Calculated properties

eldfellite (FeNaS2O8) by HSE06 (remark: not the ground state) => calculated widest gap near the Fermi level 3.304 eV, calculated gap between filled and empty levels 3.304 eV, largest spin moment on one atom 4.215 μB
Ga2Ir3La3 in P21/m by HSE06 => density of states within about 0.4 eV of the Fermi level 0.478 states/eV per atom
AgMgSr in P4/nmm, (100) surface, film thickness 11.3 Å by HSE06 (remark: doubtful: it includes the strain energy of another functional's geometry) => surface energy 0.6 J/m²
Ir8Fe3 in C2/m by PBEsol => mean distance from Fe to its 12 nearest neighbours 2.657 Å
Ru2La2GeSi in P4mm, neutral antisite Ge on the Si sublattice (GeSi), 24-site supercell, all Δμ = 0 relative to the elemental phases by optB88-vdW (remark: doubtful: it includes the strain energy of another functional's geometry) => formation energy 0.3 eV
SnAu3Ag5 in Imm2 by HSE06 => volume 18 Å³ per atom
Ga2Rh5Ge in Pbam, neutral Ga vacancy defect (VGa), 32-atom host supercell by PBEsol => density of states within about 0.4 eV of the Fermi level 0.681 states/eV per atom
Pt, (111) film, about 9 Å thick, with Ni for the outermost Pt by PBEsol => mean distance to the nearest neighbour 2.544 Å, height between the outermost atoms 6.278 Å, distance from a replaced site to the nearest atom of the rest of the film 2.544 Å
NiUBa2O6 in Fm-3m by HSE06 => Poisson's ratio (Hill average) 0.297, longitudinal speed of sound in a polycrystal 5.115 km/s, transverse speed of sound in a polycrystal 2.746 km/s, elastic Debye temperature 374.8 K
Fe4ScAs2 in P42/mnm, (001) surface, film thickness 9.3 Å by PBEsol => mean distance to the nearest neighbour 2.404 Å, distance between the film's outermost nuclei 7.917 Å, shortest distance between two atoms 2.299 Å
IrCs2FCl5 in I4mm, neutral Cl vacancy defect (VCl) (site 1 of 2), 36-site supercell, all Δμ = 0 relative to the elemental phases by PBEsol => formation energy 2.2 eV
AlGa5N4As2 in Cm, N-site Sb (SbN) (site 2 of 4), 1/12 substitution by r²SCAN+D3(BJ)-ATM => substitution energy 1.6 eV
Pd8Ca3Ba in P3m1, Ca-site Y (YCa) (next to 4 Ca and 12 Pd), 1/9 substitution by r²SCAN => density of states within about 0.4 eV of the Fermi level 0.363 states/eV per atom
RhZr4Ge in I422, Ge-site Sb (SbGe), 1/4 substitution by BEEF-vdW (remark: doubtful: it includes the strain energy of another functional's geometry) => substitution energy 0.5 eV
Al8PNAs2Bi2Sb2 in Pm by r²SCAN => volume 25 Å³ per atom
Co3Nb in Pmmn, (100) surface, film thickness 8.2 Å by r²SCAN => density of states within about 0.2 eV of the Fermi level 0.778 states/eV per atom, spin polarisation near the Fermi level -36.58 %, largest spin moment on one atom 1.457 μB
Ti6C5F in C2/m, C-site N (NC) (site 2 of 3), 1/20 substitution by BEEF-vdW (remark: doubtful: it includes the strain energy of another functional's geometry) => substitution energy -1.6 eV
GaTi2 in Cmcm by HSE06 (remark: doubtful: it includes the strain energy of another functional's geometry) => formation energy -0.4 eV per atom; vs experimental value: GaTi2 (P63/mmc): formation enthalpy -117 kJ/mol (powder, 298 K, direct synthesis calorimetry)
Al4Zn3Ba in P4/mmm, Al-site Si (SiAl), 1/16 substitution by r²SCAN => lattice constant a 4.383 Å, lattice constant c 8.388 Å, mean distance from the doped site to its 9 nearest neighbours 2.858 Å, change in volume per atom -0.328 %
Ga4Se3S in C2/m by LDA => calculated widest gap near the Fermi level 0.930 eV, calculated gap between filled and empty levels 0.930 eV
Hf2GeSiO8 in C2, Hf-site Zr (ZrHf) (site 1 of 2), 1/4 substitution by mBJ => calculated widest gap near the Fermi level 5.542 eV, calculated gap between filled and empty levels 5.542 eV
K2H2MnOF5 in P21/m, neutral F vacancy (next to 1 H and 1 Mn), 44-atom cell by PBEsol (remark: not the ground state) => mean outward shift of the defect site's first shell of neighbours 0.167 Å, largest shift of a host atom 0.618 Å
GaMg in P-6m2, Ga-site Ge (GeGa), 1/18 substitution by HSE06 (remark: doubtful) => density of states within about 0.4 eV of the Fermi level 0.308 states/eV per atom
Th2NBiO in I-4m2, (100) surface, film thickness 6.1 Å by r²SCAN => work function 2.6 eV
Y2FeIrGa4 in Amm2, (010) surface, 8.4 Å film by HSE06 (remark: not the ground state) => calculated band gap 0.0 eV
Rb2NaIrBr6 in P-3m1, (10-10) surface, 12.7 Å film by HSE06 => electron affinity 2.5 eV
Cu8Ru in I4/mmm by r²SCAN => density 9.563 g/cm³, mean distance to the nearest neighbour 2.520 Å, lattice constant a 7.644 Å, lattice constant c 3.622 Å, mean distance from Cu to its 12 nearest neighbours 2.550 Å
EuZn2Sb2 in P-3m1, Cu substituting for Zn, under -2% of biaxial strain in the (0001) plane (on the ordered crystal's own axes), 1 in 12 by PBEsol => lattice constant a 4.388 Å, lattice constant c 7.374 Å, mean distance from the doped site to its 4 nearest neighbours 2.635 Å, change in volume per atom -0.253 %
ScZr9In2 in P4/mmm, Mg substituting for In, 1 in 8 by r²SCAN => substitution energy 1.3 eV
AlTa4C3 in P63/mmc, C-site Cl (ClC) (site 1 of 2), 4.17% Cl substitution by optPBE-vdW => density of states within about 0.4 eV of the Fermi level 0.330 states/eV per atom
AlZn7 in C2/m, neutral Zn vacancy defect (VZn) (next to 12 Zn), 32-atom host supercell by MS-PBEl => density of states within about 0.4 eV of the Fermi level 0.318 states/eV per atom
SnSi2N4 in Pm, Si-site Sb (SbSi) (site 3 of 4), 1/8 substitution by LDA (remark: doubtful: it includes the strain energy of another functional's geometry) => substitution energy 6.8 eV